{"formula": "ordered Ge0.5Sn0.5Se0.25Te0.75", "sg": "C2/m", "xc": "DFT (PBEsol)", "computed Eg [eV]": 0.00}
{"formula": "Sn3Ge2SiN8", "sg": "R3m", "xc": "r2SCAN meta-GGA", "computed Eg [eV]": 1.12}
{"formula": "ilmenite-type LiNbO3", "xc": "QSGW", "computed Eg [eV]": 7.00, "observed": "LiNbO3 (R3c): band gap = 4.09 eV (UV absorption edge)"}
{"formula": "MnPtRuSn intermetallic", "sg": "F-43m", "case": "under 4 GPa pressure", "xc": "DFT (PBEsol)", "computed Eg [eV]": 0.00}
{"formula": "hafnium tin platinum selenide HfSnPtSe6", "sg": "P3m1", "xc": "evGW0@r2SCAN", "computed Eg [eV]": 0.71}
{"formula": "ordered Si0.5Ge0.5", "sg": "P3m1", "xc": "evGW0@PBEsol", "computed Eg [eV]": 1.09, "observed": "Si0.5Ge0.5 (alloy, amorphous): optical gap = 1.45 eV (film, hydrogenated a-Si,Ge:H, about 50 at.% Ge, glow discharge, Tauc plot)"}
{"formula": "ordered Sr0.5Ca0.5CuO2", "sg": "I4/mmm", "xc": "TASK", "computed Eg [eV]": 0.00}
{"formula": "Ba2Au5Sb2As", "sg": "P-4m2", "xc": "vdW-DF3-opt2", "computed Eg [eV]": 0.00}
{"formula": "Tl2Pd3Se4", "sg": "Fmmm", "case": "on the lattice of Tl2Ni3Se4", "xc": "HSE06 hybrid DFT", "computed Eg [eV]": 0.00}
{"formula": "ordered Cd0.25Zn0.75Te", "sg": "P-4m2", "xc": "HSE12", "computed Eg [eV]": 2.45}
{"formula": "titanium tantalum molybdenum carbide Ti2TaMoC3", "sg": "P-1", "case": "P-1 ordering, 80% unlike pairs", "xc": "HSE12", "computed Eg [eV]": 0.00}
{"formula": "osmium oxide OsO4", "sg": "I-42m", "xc": "GLLB-SC", "computed Eg [eV]": 5.25}
{"formula": "YNiCuZn intermetallic", "sg": "R3m", "case": "uniaxial strain ∥ [11-20]: -1%", "xc": "DFT (PBEsol)", "computed Eg [eV]": 0.00}
{"formula": "nickel molybdenum silicide NiMo2Si2", "sg": "C2/m", "case": "uniaxial strain ∥ [001]: +2%", "xc": "r2SCAN meta-GGA", "computed Eg [eV]": 0.00}
{"formula": "Nb2MoAl intermetallic", "sg": "P4/mmm", "xc": "r2SCAN meta-GGA", "computed Eg [eV]": 0.00}
{"formula": "lanthanum gold germanide La4Au3Ge", "sg": "Pmm2", "xc": "r2SCAN meta-GGA", "computed Eg [eV]": 0.00}
{"formula": "CS2", "sg": "Cmce", "case": "under 0.5 GPa pressure", "xc": "r2SCAN+D3(BJ)", "computed Eg [eV]": 3.08}
{"formula": "YAsSb", "sg": "P4/nmm", "xc": "DFT (PBEsol)", "computed Eg [eV]": 0.00}
{"formula": "hafnium tantalum germanide HfTaGe", "sg": "P4/nmm", "xc": "DFT (PBEsol)", "computed Eg [eV]": 0.00}
{"formula": "Au2MnGeSe4", "sg": "I-42m", "xc": "HSE06 hybrid DFT", "computed Eg [eV]": 0.00}
{"formula": "NaAg3HfTe4", "sg": "P-43m", "xc": "r2SCAN meta-GGA", "computed Eg [eV]": 2.01}
{"formula": "C5FeS5", "sg": "C2/c", "case": "under 2 GPa pressure", "xc": "HSE06 hybrid DFT", "computed Eg [eV]": 2.41}
{"formula": "strontium calcium thallium oxide SrCa2Tl4O9", "sg": "R32", "xc": "DFT-LDA", "computed Eg [eV]": 0.30}
{"formula": "lithium ytterbium telluride LiYbTe2", "sg": "Fd-3m", "xc": "DSH", "remark": "4f levels left out", "computed Eg [eV]": 1.73}
{"formula": "Ag3AsO4", "sg": "R3c", "case": "uniaxial strain ∥ [11-20]: +0.5%", "xc": "DFT-LDA", "remark": "doubtful: the gap is so narrow that the bands may be crossed or inverted", "computed Eg [eV]": 0.05, "observed": "unstrained Ag3AsO4 (P-43n): band gap = 1.6 eV (powder)"}
{"formula": "Cs2CoSeSF", "sg": "Cm", "case": "uniaxial strain ∥ [11-20]: +1%", "xc": "DFT-LDA", "computed Eg [eV]": 0.65}
{"formula": "zirconium platinum selenide ZrPt2Se6", "sg": "C2/m", "case": "ε_biax = -2.4% in the (001) plane", "xc": "HSE06+D3", "computed Eg [eV]": 1.11}
{"formula": "AgSmO2", "sg": "R-3m", "xc": "HSE06 hybrid DFT", "computed Eg [eV]": 0.00}
{"formula": "FeSnAl intermetallic", "sg": "I4mm", "xc": "WC", "computed Eg [eV]": 0.00}
{"formula": "titanium tin platinum sulfide TiSnPt2S8", "sg": "C2/m", "xc": "DFT-LDA", "computed Eg [eV]": 0.23}
{"formula": "Cs4KCuO2Te", "sg": "P4/mmm", "case": "in the Cs4KCuO2Se lattice", "xc": "evGW0@r2SCAN", "computed Eg [eV]": 2.02}
{"formula": "MgPb2Zn3Te6", "sg": "P3m1", "xc": "GW (G0W0 from r2SCAN)", "computed Eg [eV]": 1.37}